DFT results

According to DFT (PBEsol), the neutral point defect V$_\text{Al}$ in ordered Ga$_{0.5}$Al$_{0.5}$N (No. 156) (36-atom cell) (remark: doubtful: the moment doesn't fit the electron count, so bands are partly filled on this k-mesh) has a computed maximum gap around the Fermi energy of 2.386 eV and a computed highest occupied to lowest unoccupied eigenvalue gap of 0.000 eV.
According to TASK, ordered Sn$_{0.5}$Ge$_{0.25}$Si$_{0.25}$O$_{2}$ (No. 65) has a computed maximum gap around the Fermi energy of 3.039 eV and a computed highest occupied to lowest unoccupied eigenvalue gap of 3.039 eV.
At the HSE06@PBE level, ordered Mg$_{0.5}$Cd$_{0.5}$In$_{0.5}$Ga$_{1.5}$O$_{4}$ (No. 160) shows a computed maximum gap around the Fermi energy of 3.499 eV and a computed highest occupied to lowest unoccupied eigenvalue gap of 3.499 eV.
According to PBE+D3(BJ), ordered InSe$_{0.875}$S$_{0.125}$ (No. 6) has a computed maximum gap around the Fermi energy of 0.406 eV and a computed highest occupied to lowest unoccupied eigenvalue gap of 0.406 eV.
At the DFT (PBEsol) level, a neutral Te-on-S antisite in Cd4SSeTe2 (Pm) (32-atom cell) shows a computed maximum gap around the Fermi energy of 0.217 eV and a computed highest occupied to lowest unoccupied eigenvalue gap of 0.217 eV.
According to HSE06@PBE, the point defect Si$_\text{N}$ (site 2 of 2) in BN (boron nitride) (No. 187) (1 in 18) has a computed maximum gap around the Fermi energy of 2.251 eV, a computed highest occupied to lowest unoccupied eigenvalue gap of 1.568 eV, a total spin magnetic moment of the cell of 1 μB and a largest single-site spin moment (m$_{max}$) of 0.243 μB. When undoped BN (P-6m2) is measured, the optical gap is 6.04 eV (deep-UV cryogenic micro-photoluminescence of the exciton).
At the DFT (LDA) level, the point defect O$_\text{N}$ (site 2 of 6) in InAl$_{5}$N$_{6}$ (No. 156) (4.17% O) shows a computed maximum gap around the Fermi energy of 0.919 eV and a computed highest occupied to lowest unoccupied eigenvalue gap of 0.000 eV.
At the DFT (r2SCAN) level, the point defect Ta$_\text{Hf}$ in ordered Hf$_{0.5}$Zr$_{0.5}$O$_{2}$ (No. 119) (1 in 5) shows a computed maximum gap around the Fermi energy of 4.532 eV and a computed highest occupied to lowest unoccupied eigenvalue gap of 0.000 eV.
At the LAK level, Te substituting for Se (site 2 of 3) in SnSSe (P3m1) (1 in 12) shows a computed maximum gap around the Fermi energy of 0.711 eV and a computed highest occupied to lowest unoccupied eigenvalue gap of 0.711 eV. Measurements on SnSSe (alloy, P-3m1) find a band gap of 1.59 eV (nanostructure, diffuse reflectance).
At the DFT (r2SCAN) level, the neutral point defect O$_\text{i}$ in half-Heusler ZrPdSn (24-atom cell) shows a computed maximum gap around the Fermi energy of 0.299 eV and a computed highest occupied to lowest unoccupied eigenvalue gap of 0.299 eV.
According to DFT (PBEsol), the point defect Br$_\text{Cl}$ in Sr$_{2}$CrO$_{4}$Cl (No. 57) (1 in 4) has a computed maximum gap around the Fermi energy of 2.196 eV and a computed highest occupied to lowest unoccupied eigenvalue gap of 0.000 eV.
At the HSEsol level, the point defect Nb$_\text{Hf}$ (site 2 of 2) in ordered Hf$_{0.75}$Zr$_{0.25}$O$_{2}$ (No. 38) (1 in 6) shows a computed maximum gap around the Fermi energy of 3.309 eV, a computed highest occupied to lowest unoccupied eigenvalue gap of 1.596 eV, a total spin magnetic moment of the cell of 1 μB and a largest single-site spin moment (m$_{max}$) of 0.772 μB.
At the HSE06@PBE level, SrCaSi (No. 62) shows a computed maximum gap around the Fermi energy of 0.863 eV and a computed highest occupied to lowest unoccupied eigenvalue gap of 0.863 eV.
According to BLYP, the neutral point defect In$_\text{Al}$ (site 2 of 2) in InGaAlAs$_{3}$ (No. 8) (36-atom cell) has a computed maximum gap around the Fermi energy of 0.758 eV and a computed highest occupied to lowest unoccupied eigenvalue gap of 0.758 eV.
According to revPBE+D3(BJ), CaMgF$_{4}$ (No. 65) has a computed maximum gap around the Fermi energy of 6.933 eV and a computed highest occupied to lowest unoccupied eigenvalue gap of 6.933 eV.
At the HSE03 level, the neutral point defect V$_\text{Se}$ (site 2 of 2) in Cd$_{6}$TeS$_{3}$Se$_{2}$ (No. 8) (36-atom cell) shows a computed maximum gap around the Fermi energy of 1.632 eV and a computed highest occupied to lowest unoccupied eigenvalue gap of 1.632 eV.
At the r2SCAN0+D4 level, the point defect O$_\text{F}$ in fluorite calcium fluoride (1 in 32) shows a computed maximum gap around the Fermi energy of 7.484 eV, a computed highest occupied to lowest unoccupied eigenvalue gap of 0.000 eV, a total spin magnetic moment of the cell of 1 μB and a largest single-site spin moment (m$_{max}$) of 0.906 μB. In experiments on undoped CaF2 (Fm-3m), the band gap is 12.5 eV.
According to HSE06@PBE, the neutral point defect Se$_\text{S}$ in ordered WS$_{0.5}$Se$_{1.5}$ (No. 187) (36-atom cell) has a computed maximum gap around the Fermi energy of 1.176 eV and a computed highest occupied to lowest unoccupied eigenvalue gap of 1.176 eV.
At the PBE0 level, the neutral point defect V$_\text{Te}$ in rock salt tin telluride (32-atom cell) shows a computed maximum gap around the Fermi energy of 1.404 eV and a computed highest occupied to lowest unoccupied eigenvalue gap of 1.404 eV. Experimentally, undoped SnTe (NaCl type, Fm-3m) has a band gap of 0.18 eV (at L).
According to PBE0@PBE, the neutral point defect V$_\text{Te}$ (next to 2 Mg and 2 Zn) in MgZn$_{2}$Te$_{3}$ (No. 44) (30-atom cell) has a computed maximum gap around the Fermi energy of 3.141 eV and a computed highest occupied to lowest unoccupied eigenvalue gap of 3.141 eV.
According to DFT (PBE), phenacite-type germanium nitride has a computed maximum gap around the Fermi energy of 2.032 eV and a computed highest occupied to lowest unoccupied eigenvalue gap of 2.032 eV.
According to HSE06+D3(BJ)-ATM, the point defect P$_\text{O}$ (next to 2 Hf) in Ba$_{3}$HfTi$_{2}$O$_{9}$ (No. 35) (1 in 18) has a computed maximum gap around the Fermi energy of 1.335 eV, a computed highest occupied to lowest unoccupied eigenvalue gap of 1.304 eV, a total spin magnetic moment of the cell of 1 μB and a largest single-site spin moment (m$_{max}$) of 0.412 μB.
According to hybrid DFT (HSE06), the neutral point defect V$_\text{O}$ (site 6 of 8) in ordered Zr$_{0.25}$Ti$_{0.75}$O$_{2}$ (No. 1) (24-atom cell) has a computed maximum gap around the Fermi energy of 2.869 eV and a computed highest occupied to lowest unoccupied eigenvalue gap of 1.047 eV.
According to GFN1-xTB (tight binding), ordered Sn$_{0.2}$Si$_{0.8}$C (No. 156) has a computed maximum gap around the Fermi energy of 1.851 eV and a computed highest occupied to lowest unoccupied eigenvalue gap of 1.851 eV.